Computed values

We ran crystal optics for second-harmonic generation (r2SCAN+rVV10's bands, shifted to HSE06's gap) on monoclinic Rb2MgSiS4 (C2) (wavelength: 1064) and found that its spatial walk-off in the optimum phase-matching direction for SHG of 1064 nm light is 2.7 deg, its birefringence (λ = 1064 nm) is 0.101 and its shortest phase-matching SHG output wavelength is 357 nm.
When Ca7Fe2O9 (Cm) is calculated with r2SCAN+U, the enthalpy of formation is -2.85 eV/atom.
When orthorhombic LuPaRh2 (Amm2) is calculated with r2SCAN meta-GGA, the magnetic moment is 0.00 μB per atom.
When tetragonal Rb2MnPdCl6 (P4/mmm) is calculated with r2SCAN+U, the atomic volume is 25.3 Å^3/atom.
We ran DFT (PBE) on hexagonal DyPdAl (P-62m) and found that its atomic volume is 20.0 Å^3/atom.
We ran HSE06 hybrid DFT on monoclinic TiSeS2 (P21/m) and found that its calculated min. direct gap is 1.11 eV, its density is 3.74 g/cc and its energy relative to competing phases is 54 meV atom⁻¹.
We ran DFT (PBE) on tetragonal Cs4BiCl (I41/a) and found that its density is 3.42 g/cc, its energy relative to competing phases is 44 meV atom⁻¹, its E_coh per atom is 2.00 eV/atom and its N(EF) is 0.04 per eV per atom.
We ran r2SCAN+rVV10 on monoclinic MoO3 (P21/m) (spin-unpolarized) and found that its incompressibility is 46 GPa.
We ran r2SCAN meta-GGA on monoclinic SiB2O5 (C2) and found that its atomic volume is 14.2 Å^3/atom.
We ran r2SCAN meta-GGA on LaAuGe (P-6m2) and found that its magnetic moment is 0.00 μB per atom.
When monoclinic LiCrVO3 (C2/m) is calculated with PBE+U, the density is 4.58 g/cc.
When triclinic Cs2MnO4 (P-1) is calculated with r2SCAN+U, the atomic volume is 21.4 Å^3/atom. Experiment gives Cs2MnO4 (Pnma) a volume of 20.99 Å³/atom (diffraction).
When monoclinic Cs4NiO2Br3 (P21/m) (double counting: following, kelvin: 600) is calculated with PBEsol+DMFT at 600 K, paramagnetic, the band gap of the paramagnetic state from DMFT is 1.7 eV, the largest long-lived local moment along one axis in paramagnetic DMFT is 1.1 μB and the maximum instantaneous local moment along a single axis (DMFT) is 1.35 μB.
When pyrite-type MnSe2 is calculated with r2SCAN meta-GGA, the calculated min. direct gap is 1.02 eV.
When orthorhombic Sr3Bi2Fe2O9 (Imm2) is calculated with r2SCAN+rVV10, the atomic volume is 14.7 Å^3/atom.
When orthorhombic K2Pt3Ge (Cmcm) is calculated with r2SCAN meta-GGA, the magnetic moment is 0.00 μB per atom.